{"formula": "FeScF₆", "sg": "R-3", "xc": "r2SCAN+rVV10", "formation energy per atom [eV atom⁻¹]": -3.45}
{"formula": "HgP₂", "sg": "I4₁22", "xc": "optB88-vdW", "remark": "doubtful: it includes the strain energy of another functional's geometry", "formation energy per atom [eV atom⁻¹]": 0.09}
{"formula": "L12 Pt₃Mg", "observed": "formation enthalpy = -178 kJ/mol (at 298 K, by solution calorimetry)", "xc": "DFT (r2SCAN)", "formation energy per atom [eV atom⁻¹]": -0.62}
{"formula": "KRb₃Sr₄Bi₃As", "sg": "I4mm", "xc": "optPBE-vdW", "formation energy per atom [eV atom⁻¹]": -0.76}